ZrMoN2 (P-3m1) was studied in PET-OMAD-S (machine-learned potential), where its bulk modulus equals 282 GPa.
V2SeP (P-6m2) was studied in GGA-PBEsol, where its D(E) averaged from about 0.2 eV below to about 0.2 eV above E_F equals 0.658 states/eV per atom and its Fermi velocity averaged over the Fermi surface equals 3.005 10⁵ m/s.
alpha-NaAlO2 (R-3m) (-2.4% biaxial strain in the (0001) plane) was studied in PBE+D3 (remark: doubtful), where its hole effective mass (harmonic mean over directions) equals 1.017 m₀.
Co4Al3B2 (P4/mmm) was studied in GGA-PBE, where its atomic volume equals 10.2 Å^3/atom.
Within GGA-PBE, CoPdTe4 (P2/m) ((001) biaxial strain, ε = -1.6%) is found to have a theoretical band gap E_g of 0.00 eV.
MnFePd (I4mm) (applied [001]–[100] shear of +1.2%) was studied in GGA-PBE (remark: doubtful: differences from other cells or methods may come from unequal k-meshes, smearings or other settings), where its largest on-site spin moment equals 2.557 μB.
ZnSiO3 (R32) was studied in rSCAN, where its theoretical band gap E_g equals 3.67 eV.
An atomically thin sheet of SnSiS2Se2 was studied in LDA (remark: doubtful), where its valence band maximum below the vacuum level equals 6.24 eV.
Within PET-OMat-S (machine-learned potential), TiGa3 (Pm-3m) (lattice parameters set to ScGa3 values) is found to have a frequency of the lowest Γ-point optical mode (negative values denote imaginary frequencies) of 114.0 cm⁻¹.
Within PET-OMat-S (machine-learned potential), SnTiMoTe6 (Cm) is found to have an atomic volume of 28.2 Å^3/atom.
Within GGA-PBEsol, Pb2SnSe2Te (I4mm) (remark: without LO-TO splitting) is found to have a top zone-centre optical mode of 124 cm⁻¹.
Within GGA-PBEsol, rock-salt TlBr (Fm-3m) (lattice parameters set to TlI values) is found to have a hole effective mass (harmonic mean over directions) of 0.500 m₀. In the lab, unstrained TlBr (cubic, Pm-3m) shows a hole mass of 0.7 m_e (polaron).
LiVTe2 (R-3m) was studied in PW91, where its theoretical band gap E_g equals 0.00 eV.
Within SCAN, L12 Pt3Zn (lattice parameters set to Pt3Ag values) (remark: doubtful) is found to have a Fermi velocity averaged over the Fermi surface of 4.570 10⁵ m/s.
Within MACE-MPA-0 (machine-learned potential), BaSrNb2O6 (P4/mmm) is found to have an atomic volume of 13.9 Å^3/atom.
Within PET-OMat-S (machine-learned potential), Mo2Ti2Si3Ge (Pm) is found to have a G_Hill of 70.00 GPa and a Young's modulus E in the Hill approximation of 181.8 GPa.
CSi3 (R3m) was studied in GFN1-xTB (tight binding), where its frequency of the lowest Γ-point optical mode (negative values denote imaginary frequencies) equals 133.6 cm⁻¹.
BeCdHgSe3 (P3m1) was studied in GGA-PBEsol, where its atomic volume equals 24.4 Å^3/atom.
ReVS2Se2 (P-6m2) was studied in r2SCAN+rVV10, where its D(E) averaged from about 0.2 eV below to about 0.2 eV above E_F equals 0.722 states/eV per atom.
CdCu3S4 (Amm2) was studied in GGA-PBEsol, where its atomic volume equals 19.3 Å^3/atom.
NaNbWO6 (Imma) was studied in GGA-PBEsol, where its ρ equals 4.730 g/cm³, its mean nearest-neighbour distance equals 1.962 Å, its a equals 7.293 Å, its b-axis lattice constant equals 7.321 Å, its cell parameter along the c axis equals 10.41 Å and its average distance from the Na site to its 18 nearest neighbors equals 3.458 Å.
Within r²SCAN, ordered W0.5Mo0.5N (Pmm2) ([100] axis strained uniaxially by +1.5%) is found to have a distance from Mo to its farthest first-shell neighbor of 2.226 Å and a strain averaged over the two transverse directions of -0.356 %.
Within GGA-PBE, MgInGe (F-43m) is found to have a frequency of the lowest Γ-point optical mode (negative values denote imaginary frequencies) of 114.2 cm⁻¹.
Within MACE-MPA-0 (machine-learned potential), AgAl3 (Pm-3m) is found to have a frequency of the lowest Γ-point optical mode (negative values denote imaginary frequencies) of 87.70 cm⁻¹.
Within GGA-PBEsol, Cd3ZnSe4 (P-43m) is found to have a bulk modulus of 55 GPa.
Within GGA-PBEsol, PbCdS2 (P3m1) (on the lattice of PbCdSe2) is found to have a mean nearest-neighbour distance of 2.672 Å and an average distance from the S site to its first coordination shell of 2.696 Å.
Within r²SCAN, Ru4Pt2NiAl7 (P4mm) (pressurized to 2 GPa) is found to have an a of 3.011 Å, a cell parameter along the c axis of 20.40 Å, a ρ of 9.360 g/cm³, a mean nearest-neighbour distance of 2.545 Å, a d_min(Al–first shell) of 2.477 Å and a distance from Al to its farthest first-shell neighbor of 3.170 Å.
Within GGA-PBE, spinel MgV2O4 (remark: not the ground state; doubtful) is found to have a D(E) averaged from about 0.4 eV below to about 0.4 eV above E_F of 0.602 states/eV per atom and a spin polarization around the Fermi energy of 91.49 %.
Within SevenNet-l3i5 (machine-learned potential), RhCo3 (P2_1/m) (remark: without LO-TO splitting) is found to have a top zone-centre optical mode of 291 cm⁻¹.
Ca3SnCl8 (P3m1) was studied in rev-vdW-DF2, where its ΔE_f equals -2.22 eV/atom.
Within GGA-PBE, MgPb4SSe4 (I4mm) (+1.6% biaxial strain in the (110) plane) is found to have an electron effective mass m* of 0.29 m₀.
rock-salt LiH ((001) biaxial strain, ε = +1%) was studied in GGA-PBE, where its average high-frequency dielectric constant equals 4.396, its orientationally averaged refractive index in the long-wavelength limit equals 2.097 and its n_e − n_o equals -0.022. In the lab, unstrained LiH (Fm-3m) shows an electronic permittivity of 3.6 (low temperature) and a refractive index of 1.9 (prism indices at 436-589 nm extrapolated to infinite wavelength).